Within GGA-PBE, Fe2CoNi (P2/m, #10) is found to have a ΔE_f of 0.02 eV per atom.
Cr3Si-type V3Ge was studied in DFT-LDA (remark: doubtful: it includes the strain energy of another functional's geometry), where its ΔE_f equals -0.37 eV per atom. In the lab, it shows a formation enthalpy of -141.2 kJ/mol (cubic, 298 K).
Within rVV10, ordered Nb0.5Ta0.5C (R3m, #160) (remark: doubtful: it includes the strain energy of another functional's geometry) is found to have a ΔE_f of -0.07 eV per atom.
Fe5NiSnGe (Amm2) was studied in BLYP (remark: doubtful: it includes the strain energy of another functional's geometry), where its ΔE_f equals 0.16 eV per atom.
Within revTPSS, Ni2OSBr2 (Pmm2, #25) (remark: doubtful: it includes the strain energy of another functional's geometry) is found to have a ΔE_f of -0.33 eV per atom.
Bi2Sb2S3Te3 (Cm) was studied in DFT-LDA, where its ΔE_f equals -0.19 eV per atom.
H3Cu2O3Cl (R-3m) was studied in DFT-LDA (remark: doubtful: it includes the strain energy of another functional's geometry), where its ΔE_f equals -0.98 eV per atom. Experimentally, Cu4Cl2(OH)6 (atacamite, Pnma) has a formation enthalpy of -396.2 kcal/mol.
ZnS (P6_3/mmc, #194) was studied in rev-vdW-DF2, where its ΔE_f equals -0.63 eV per atom. Measurements on ZnS (F-43m) find a formation enthalpy of -206.1 kJ/mol.